Simulation summary

According to HSE, YBi2O4Br (P4/mmm) has an electronic dielectric constant of 5.12, an index of refraction (n) of 2.26, a birefringence of 0.161, a below-gap reflectance of 0.150 and an optical polarizability of 19.2 Å³ per formula unit.
According to r2SCAN+U and HSE06, trigonal Ba3O8Ti2V (P-3m1) (remark: has imaginary modes) has an electronic dielectric constant of 4.04, an index of refraction (n) of 2.01, a birefringence of 0.066, a below-gap reflectance of 0.113, an optical polarizability of 26.2 Å³ per formula unit and a max. polar LO freq. of 898 cm^-1.
At the r2SCAN and r2SCAN+rVV10 level, tetragonal C12H10CdN2O4 (I4_122) shows an electronic dielectric constant of 2.86, an index of refraction (n) of 1.69, a birefringence of 0.249, a below-gap reflectance of 0.066, an optical polarizability of 27.1 Å³ per formula unit and a max. polar LO freq. of 3178 cm^-1.
According to r²SCAN, double perovskite InO6Sr2Ta has an electronic dielectric constant of 4.12, an ionic dielectric constant ε_ion of 18.1, an index of refraction (n) of 2.03, a birefringence of 0.009, a below-gap reflectance of 0.115 and an optical polarizability of 16.3 Å³ per formula unit.
At the HSE level, CsErZnSe3 (Cmcm) shows an electronic dielectric constant of 4.93, an index of refraction (n) of 2.22, a birefringence of 0.282, a below-gap reflectance of 0.143 and an optical polarizability of 23.6 Å³ per formula unit.
At the r2SCAN and r2SCAN+rVV10 level, orthorhombic BaIn2Te4 (Cccm) shows an electronic dielectric constant of 7.47, an ionic dielectric constant ε_ion of 3.82, an index of refraction (n) of 2.73, a birefringence of 0.427, a below-gap reflectance of 0.215 and an optical polarizability of 43.1 Å³ per formula unit.
In the lab, BiOF (P4/nmm) shows a refractive index of 2.213 (zavaritskite, at 589 nm). At the HSE level, zavaritskite (BiOF) (P4/nmm) shows an electronic dielectric constant of 4.36, an index of refraction (n) of 2.09, a birefringence of 0.197, a below-gap reflectance of 0.124 and an optical polarizability of 5.49 Å³ per formula unit.
According to HSE, double perovskite Ba2CaO6W (Fm-3m) has an electronic dielectric constant of 3.97, an index of refraction (n) of 1.99, a birefringence of 0.000, a below-gap reflectance of 0.110 and an optical polarizability of 17.6 Å³ per formula unit.
According to r2SCAN+U and HSE06, double perovskite Ca2MnO6W has an electronic dielectric constant of 4.39, an ionic dielectric constant ε_ion of 20.8, an index of refraction (n) of 2.09, a birefringence of 0.030, a below-gap reflectance of 0.125 and an optical polarizability of 15.2 Å³ per formula unit.
At the HSE level, monoclinic Cl6Na3Sc (P2_1/c) shows an electronic dielectric constant of 2.72, an index of refraction (n) of 1.65, a birefringence of 0.011, a below-gap reflectance of 0.060 and an optical polarizability of 20.4 Å³ per formula unit.
According to HSE, CrHfTiO6 (P42nm) has an electronic dielectric constant of 6.21, an index of refraction (n) of 2.49, a birefringence of 0.017, a below-gap reflectance of 0.183 and an optical polarizability of 14.7 Å³ per formula unit.
At the r2SCAN and r2SCAN+rVV10 level, monoclinic AsBaS3 (P2_1/c) shows an electronic dielectric constant of 4.95, an ionic dielectric constant ε_ion of 3.86, an index of refraction (n) of 2.23, a birefringence of 0.046, a below-gap reflectance of 0.144 and an optical polarizability of 18.4 Å³ per formula unit.
At the HSE level, monoclinic GdLu3S6 (P2_1/m) shows an electronic dielectric constant of 6.14, an index of refraction (n) of 2.48, a birefringence of 0.040, a below-gap reflectance of 0.180 and an optical polarizability of 33.5 Å³ per formula unit.
According to HSE, Rb2C2O4 (P21/c) has an electronic dielectric constant of 2.28, an index of refraction (n) of 1.51, a birefringence of 0.030, a below-gap reflectance of 0.041 and an optical polarizability of 9.53 Å³ per formula unit.
According to HSE, hexagonal CFO3RbSr (P-6m2) has an electronic dielectric constant of 2.26, an index of refraction (n) of 1.50, a birefringence of 0.101, a below-gap reflectance of 0.041 and an optical polarizability of 8.22 Å³ per formula unit.
At the HSE level, rhombohedral Sc2Se3 (R-3) shows an electronic dielectric constant of 7.46, an index of refraction (n) of 2.73, a birefringence of 0.102, a below-gap reflectance of 0.215 and an optical polarizability of 20.1 Å³ per formula unit.
According to HSE, LaMnF5 (C2/c) has an electronic dielectric constant of 2.13, an index of refraction (n) of 1.46, a birefringence of 0.019, a below-gap reflectance of 0.035 and an optical polarizability of 7.92 Å³ per formula unit.
In the lab, CaZnSiO4·H2O (Cc) shows a refractive index of 1.667 (clinohedrite, at 589 nm, single value for biaxial crystal) and a size of the birefringence of 0.007 (clinohedrite, single crystal, at 589 nm). According to HSE, clinohedrite (CaZnSiO4·H2O) has an electronic dielectric constant of 2.75, an index of refraction (n) of 1.66, a birefringence of 0.004, a below-gap reflectance of 0.061 and an optical polarizability of 9.38 Å³ per formula unit.
According to PBEsol+U, SrRuO4 (I41/a) has an electronic dielectric constant of 4.92, an ionic dielectric constant ε_ion of 20.1, an index of refraction (n) of 2.22, a birefringence of 0.020, a below-gap reflectance of 0.143 and an optical polarizability of 11.6 Å³ per formula unit.
At the HSE level, orthorhombic AlCu2LaS4 (I222) shows an electronic dielectric constant of 6.79, an index of refraction (n) of 2.61, a birefringence of 0.114, a below-gap reflectance of 0.198 and an optical polarizability of 24.7 Å³ per formula unit.
According to HSE, orthorhombic BaBrHO (Pnma) has an electronic dielectric constant of 2.99, an index of refraction (n) of 1.73, a birefringence of 0.052, a below-gap reflectance of 0.072 and an optical polarizability of 8.37 Å³ per formula unit.
At the r²SCAN level, SrAg2S2 (P-3m1) shows an electronic dielectric constant of 6.24, an ionic dielectric constant ε_ion of 7.77, an index of refraction (n) of 2.50, a birefringence of 0.005, a below-gap reflectance of 0.184 and an optical polarizability of 16.9 Å³ per formula unit.
According to HSE, monoclinic AlGaO8P2 (C2) has an electronic dielectric constant of 2.25, an index of refraction (n) of 1.50, a birefringence of 0.007, a below-gap reflectance of 0.040 and an optical polarizability of 12.0 Å³ per formula unit.
When Ca2SiO4 (Pnma) is measured, the refractive index is 1.642 (powder, at 589 nm, least principal value, petrographic microscope) and the size of the birefringence is 0.012 (γ). According to HSE, gamma-Ca2SiO4 (Pnma) has an electronic dielectric constant of 2.71, an index of refraction (n) of 1.65, a birefringence of 0.021, a below-gap reflectance of 0.060 and an optical polarizability of 8.31 Å³ per formula unit.